{"compound": "C2H8FN4O4P", "space_group": "Cc", "system": "-1.5% uniaxial strain along [001]", "method": "SevenNet-0+D3(BJ) (machine-learned potential)", "mean atomic volume [Å^3/atom]": 9.2, "experiment": "unstrained C2H8FN4O4P (Cc): volume = 9.40 Å³/atom (120 K, diffraction)"}
{"compound": "MoPd₄Ag", "space_group": "Pmmm", "system": "-1.2% (010) biaxial strain", "method": "PET-OMAD-S (machine-learned potential)", "mean atomic volume [Å^3/atom]": 14.7}
{"compound": "Zn₂Pb₂AsP₂Sb", "space_group": "P1", "method": "PET-MAD-S 1.6 (machine-learned potential)", "mean atomic volume [Å^3/atom]": 26.6}
{"compound": "Nb2CoIrNi8", "space_group": "P-4m2", "system": "+1.6% uniaxial strain along [100]", "method": "PET-OMat-S (machine-learned potential)", "mean atomic volume [Å^3/atom]": 12.2}